Computed values

When CuSiO3·H2O (R-3) is measured, the volume is 9.92 Å³/atom (diffraction). CuSiO3·H2O (space group R-3) was studied in PBE+D3, where its mean atomic volume equals 10 Å³/atom.

Experimentally, Fe4N (P-43m) has a volume of 10.89 Å³/atom (diffraction). Within PBEsol, γ′-Fe4N (space group No. 221) is found to have a mean atomic volume of 10 Å³/atom.

Experiment gives Cs2AgSbCl6 (Fm-3m) a volume of 30.32 Å³/atom (213 K, diffraction). Cs2AgSbCl6 double perovskite (space group Fm-3m) was studied in HSEsol, where its mean atomic volume equals 30 Å³/atom.

Experimentally, Er (P63/mmc) has a volume of 30.50 Å³/atom (43 K, diffraction). Within BEEF-vdW, hcp Er is found to have a mean atomic volume of 31 Å³/atom.

Within RPBE, YNi2B2C (space group I4/mmm) is found to have a mean atomic volume of 11 Å³/atom.

Measurements on Gd2O3 (Ia-3) find a volume of 15.70 Å³/atom (diffraction). bixbyite Gd2O3 was studied in r2SCAN, where its mean atomic volume equals 16 Å³/atom.

In experiments on Cs2AgVS4 (Fddd), the volume is 30.87 Å³/atom (diffraction). cesium silver vanadium sulfide (Cs2AgVS4) (space group No. 70) was studied in BEEF-vdW, where its mean atomic volume equals 34 Å³/atom.

Experimentally, ScNi (Pm-3m) has a volume of 15.94 Å³/atom (diffraction). Within HSEsol, the Sc-Ni compound ScNi (space group No. 221) is found to have a mean atomic volume of 15 Å³/atom.

Measurements on NiTa2O6 (P42/mnm) find a volume of 11.33 Å³/atom (diffraction). trirutile NiTa2O6 was studied in r²SCAN+D4, where its mean atomic volume equals 11 Å³/atom.

In experiments on YbCl2 (Pbca), the volume is 25.61 Å³/atom (diffraction). Within SCAN, ytterbium chloride (YbCl2) (space group No. 61) is found to have a mean atomic volume of 25 Å³/atom.

Measurements on NbSi2 (P6222) find a volume of 14.60 Å³/atom (diffraction). Within BEEF-vdW, C40 NbSi2 (space group No. 180) is found to have a mean atomic volume of 15 Å³/atom.

barium tin sulfide (Ba8Sn4S15) (space group No. 29) was studied in PBE, where its mean atomic volume equals 30 Å³/atom.

L12 PdAu3 (space group No. 221) was studied in SCAN, where its mean atomic volume equals 16 Å³/atom.

In the lab, TlAsSe2 (P21/c) shows a volume of 27.29 Å³/atom (293 K, diffraction). Within revTPSS, TlAsSe2 (space group P21/c) is found to have a mean atomic volume of 27 Å³/atom.

Within OFR2, sulvanite Cu3NbSe4 (space group P-43m) is found to have a mean atomic volume of 22 Å³/atom.

In experiments on HfPd3 (P63/mmc), the volume is 15.57 Å³/atom (diffraction). Within HSE06+D3, D024 HfPd3 (space group No. 194) is found to have a mean atomic volume of 15 Å³/atom.

When MgFe2O4 (P4122) is measured, the volume is 9.98 Å³/atom (diffraction). magnesium iron oxide (MgFe2O4) (space group No. 74) was studied in revPBE+D3 (remark: D3 may have made this false), where its mean atomic volume equals 10 Å³/atom.

In the lab, Cd4As2Br3 (Pa-3) shows a volume of 27.95 Å³/atom (150 K, diffraction). Within MS2, Cd4As2Br3 (space group Pa-3) is found to have a mean atomic volume of 28 Å³/atom.

Experimentally, Fe2As (P4/nmm) has a volume of 13.10 Å³/atom (diffraction). iron arsenide (Fe2As) (space group No. 129) was studied in vdW-DF3-opt2, where its mean atomic volume equals 12 Å³/atom.

Measurements on NaInSe2 (R-3m) find a volume of 23.79 Å³/atom (diffraction). NaInSe2 (space group R-3m) was studied in RPBE, where its mean atomic volume equals 26 Å³/atom.

When Na2S2 (R-3m) is measured, the volume is 26.23 Å³/atom (diffraction). Within r²SCANh, β-Na2S2 is found to have a mean atomic volume of 22 Å³/atom.

Experimentally, Mn3Sn (P63/mmc) has a volume of 15.77 Å³/atom (diffraction). Within revPBE+D3, the Mn-Sn compound Mn3Sn (space group No. 194) is found to have a mean atomic volume of 14 Å³/atom.

Experimentally, AlBr3 (P21/c) has a volume of 33.86 Å³/atom (diffraction). Within revTPSS, aluminum bromide (AlBr3) (space group No. 14) (remark: it relaxed far from the starting structure) is found to have a mean atomic volume of 53 Å³/atom.

In experiments on Li3BO3 (P21/c), the volume is 8.74 Å³/atom (diffraction). alpha-Li3BO3 was studied in BLYP, where its mean atomic volume equals 9 Å³/atom.

When Na2ZnGe2Se6 (I4/mcm) is measured, the volume is 25.62 Å³/atom (293 K, diffraction). Na2ZnGe2Se6 (space group No. 140) was studied in PBEsol, where its mean atomic volume equals 25 Å³/atom.

As measured, LaRu2 (Fd-3m) has a volume of 19.10 Å³/atom (diffraction). C15 LaRu2 was studied in vdW-DF-cx, where its mean atomic volume equals 18 Å³/atom.

When Y2Mo4O15 (P21/c) is measured, the volume is 15.79 Å³/atom (293 K, diffraction). Within optB86b-vdW, yttrium molybdenum oxide (Y2Mo4O15) (space group No. 14) is found to have a mean atomic volume of 16 Å³/atom.

Experiment gives KAg2SbS3 (P-1) a volume of 24.70 Å³/atom (293 K, diffraction). Within r²SCANh, KAg2SbS3 (space group No. 2) is found to have a mean atomic volume of 25 Å³/atom.

When CuHg(SeO3)2 (P21/c) is measured, the volume is 14.51 Å³/atom (293 K, diffraction). CuHg(SeO3)2 (space group No. 14) was studied in r²SCAN+U, where its mean atomic volume equals 15 Å³/atom.

rhombohedral perovskite CsGeBr3 was studied in optB88-vdW, where its mean atomic volume equals 35 Å³/atom.

Measurements on Rb2Zn3(SeO3)4 (P21/c) find a volume of 17.32 Å³/atom (293 K, diffraction). Within r²SCAN+D3, Rb2Zn3(SeO3)4 (space group No. 14) is found to have a mean atomic volume of 17 Å³/atom.

Measurements on ErAu (Pm-3m) find a volume of 21.94 Å³/atom (diffraction). CsCl-type ErAu was studied in rev-vdW-DF2, where its mean atomic volume equals 22 Å³/atom.